Simulation summary

Al₄N₃P (Pm), +3% biaxial strain in the (001) plane, other dimensions held / DFT (PBEsol) (remark: without LO-TO splitting) / top optical phonon: 665 cm⁻¹
BeTe (beryllium telluride) (P4₂/mnm), +1% uniaxial strain along [110] / r²SCAN+D4 (remark: without LO-TO splitting) / top optical phonon: 509 cm⁻¹ [expt.: BeTe (F-43m): highest zone-centre phonon = 461 cm⁻¹ (film, Raman scattering)]
RbY2AgS4 (P-6m2) / hybrid DFT (HSE06) (remark: without LO-TO splitting) / top optical phonon: 321 cm⁻¹
Mg2Zn2Se3Te (Cm) / DFT (r2SCAN) (remark: without LO-TO splitting) / top optical phonon: 305 cm⁻¹
Cd₃Zn₃S₂Se₄ (P3m1) / DFT (r2SCAN) (remark: without LO-TO splitting) / top optical phonon: 303 cm⁻¹
VPd₃Au₂ (Cmmm) / DFT (r2SCAN) (remark: not the ground state; without LO-TO splitting) / top optical phonon: 206 cm⁻¹
RuPtGa2 (P4/mmm) / DFT (PBEsol) (remark: without LO-TO splitting) / top optical phonon: 235 cm⁻¹
kesterite Cu2ZnGeS4 (I-4), +3% biaxial strain in the (110) plane, other dimensions held / DFT (PBEsol) (remark: without LO-TO splitting) / top optical phonon: 333 cm⁻¹
InAl₂P₂N (Imm2) / DFT (PBEsol) (remark: without LO-TO splitting) / top optical phonon: 710 cm⁻¹
Sb₃InSe₂S₂Te₂ (Cm) / rVV10 (remark: without LO-TO splitting) / top optical phonon: 234 cm⁻¹
RbAgNa₂SeS (Imm2) / hybrid DFT (HSE06) (remark: without LO-TO splitting) / top optical phonon: 257 cm⁻¹
Ba₂NiSbO₆ (Fm3̄m) / DFT (r2SCAN) (remark: without LO-TO splitting) / top optical phonon: 629 cm⁻¹
PtCu (Pm-3m) / DFT (PBEsol) (remark: without LO-TO splitting) / top optical phonon: 220 cm⁻¹
YLuV₂Se₈ (I4̄), +0.75% biaxial strain in the (001) plane / PET-MAD-S 1.6 (machine-learned potential) (remark: without LO-TO splitting) / top optical phonon: 339 cm⁻¹
RbTaAs₂ (I4̄2d), on the lattice of KTaAs2 / DFT (PBEsol) (remark: without LO-TO splitting) / top optical phonon: 307 cm⁻¹
Na4KH5 (R-3m) / DFT (PBEsol) (remark: without LO-TO splitting) / top optical phonon: 884 cm⁻¹